{"formula": "magnesium zinc sulfide MgZnS2", "sg": "P3m1", "xc": "a hybrid's calculation of manganese's light (HSE06 ΔSCF on r2SCAN+U's structure, scaled to measurement)", "photon energy of Mn(II) emission [eV]": 1.9}
{"formula": "molybdenum rhenium oxide MoReO6", "sg": "Fm-3m", "xc": "r2SCAN meta-GGA", "bulk modulus [GPa]": 248}
{"formula": "(110) B2AsP surface", "sg": "Pmc21", "xc": "r2SCAN+rVV10", "surface formation energy [J/m^2]": 1.58}
{"formula": "SrLaAgTe3", "sg": "Pnma", "xc": "r2SCAN meta-GGA", "elastic shear modulus [GPa]": 17, "elastic modulus (E) [GPa]": 45}
{"formula": "Ga8Al7Ge2SiAs14", "sg": "Fmm2", "xc": "r2SCAN meta-GGA", "bulk modulus [GPa]": 73}
{"formula": "PrIF2", "sg": "R-3m", "xc": "r2SCAN+rVV10", "bulk modulus [GPa]": 41}
{"formula": "NaMgWN3", "sg": "Pca21", "xc": "r2SCAN meta-GGA", "volume [Å³/atom]": 14.3}
{"formula": "hexagonal Mg3BN3", "experiment": "volume 12.46 Å³/atom (diffraction)", "xc": "r2SCAN+rVV10", "volume [Å³/atom]": 12.3}
{"formula": "(01-1) LiGdHg14Be4Se20 surface", "sg": "P1", "xc": "r2SCAN+rVV10", "surface formation energy [J/m^2]": 0.40}
{"formula": "Ba2Si2Se", "sg": "C2/c", "xc": "HSE06 hybrid DFT", "calculated E_g^dir [eV]": 1.55, "calculated electronic band gap E_g with SOC included [eV]": 1.50}
{"formula": "Sc4As3Te", "sg": "Cmmm", "xc": "r2SCAN meta-GGA", "bulk modulus [GPa]": 86}
{"formula": "barium niobium oxide Ba5Nb3O13", "sg": "P-3", "xc": "r2SCAN meta-GGA", "calculated energy band gap [eV]": 2.72}
{"formula": "RbZr4TaO2N4", "sg": "P-6m2", "xc": "r2SCAN meta-GGA", "net magnetic moment μ [μ_B/atom]": 0.00}
{"formula": "lanthanum copper antimonide La24Cu21Sb32", "sg": "R3", "xc": "r2SCAN meta-GGA", "net magnetic moment μ [μ_B/atom]": 0.00}
{"formula": "bismuth indium oxide BiInO4", "sg": "P-421m", "case": "silver at an interstitial site", "xc": "r2SCAN meta-GGA", "binding energy of a single interstitial Ag atom [eV]": -1.03, "volume occupied by a single inserted Ag atom [Å^3]": 17.0, "ΔM_tot of the cell on adding one Ag atom [Bohr magnetons]": 0.00}
{"formula": "Mg5TeSe3S", "sg": "R-3m", "xc": "r2SCAN meta-GGA", "volume [Å³/atom]": 21.0}